Calculated properties

DFT-PBE predicts that TaNb4P5 (C2/m) has an atomic volume of 16 A^3/atom.
SevenNet-0 (machine-learned potential) gives BiNaO2 (R-3m, #166) an atomic volume of 16 A^3/atom. Experiment gives BiNaO2 (C2/c) a volume of 15.60 Å³/atom (diffraction).